Within WC, ordered BaZr0.5Ti0.5O3 in Pmm2, no. 25 (ε_biax = +3% in the (001) plane) is found to have an energy relative to the unstrained cell of 24.68 meV/atom and a mean in-plane stress, positive in tension of 8.935 GPa.
C4 Cr3 Nb1 Ta4 in Pm, no. 6 was studied in r2SCAN, where its density equals 11.43 g/cm³, its mean distance to the nearest neighbour equals 2.061 Å, its lattice constant a equals 4.721 Å, its lattice constant b equals 3.032 Å, its lattice constant c equals 10.38 Å and its β of the conventional cell equals 92.81 °.
ordered SnS1.75Se0.25 in Cm, no. 8 was studied in r2SCAN, where its theoretical band gap equals 1.36 eV.
Within PBE, GeSi3 in Pmm2 (at 2 GPa) is found to have a hole mass (harmonic mean over directions) of 0.194 m_e.
Within PBE, normal spinel MgGa2O4 (ε_biax = -3% in the (001) plane) is found to have a mean electron effective mass of 0.28 electron masses.
As1 Ga1 In2 Li4 in R-3m, no. 166 (under uniaxial strain of -0.8% in the [11-20] direction) was studied in PBEsol, where its volume equals 17.2 Å³ per atom.
In the lab, MoPt2Si3 (Pmc21) shows a volume of 14.57 Å³/atom (293 K, diffraction). MoPt2Si3 in Pmc21 was studied in PBEsol, where its volume equals 14.5 Å³ per atom.
Bi1 S3 Sb1 in Immm, no. 71 was studied in PBE, where its volume equals 25.7 Å³ per atom.
Within PBE+U, Cu1 Eu1 Nd1 S3 in Pnma, no. 62 is found to have a formation energy of -1.90 eV per atom.
Ni3 Sb2 Sn2 in C2/m, no. 12 (with the lattice vectors of Ni3Sn2Bi2) was studied in r2SCAN, where its mean distance to the nearest neighbour equals 2.633 Å and its mean distance from the Sb site to its 5 nearest neighbours equals 2.700 Å.
Hf3 Sc1 in P63/mmc, no. 194 (under uniaxial strain of +1.6% in the [0001] direction) was studied in PBE, where its volume equals 22.8 Å³ per atom.
Within MACE-MPA-0 (machine-learned potential), Al3 Co3 Ta1 Ti1 in Pmm2, no. 25 (remark: without LO-TO splitting) is found to have a highest zone-center phonon frequency of 389 cm⁻¹.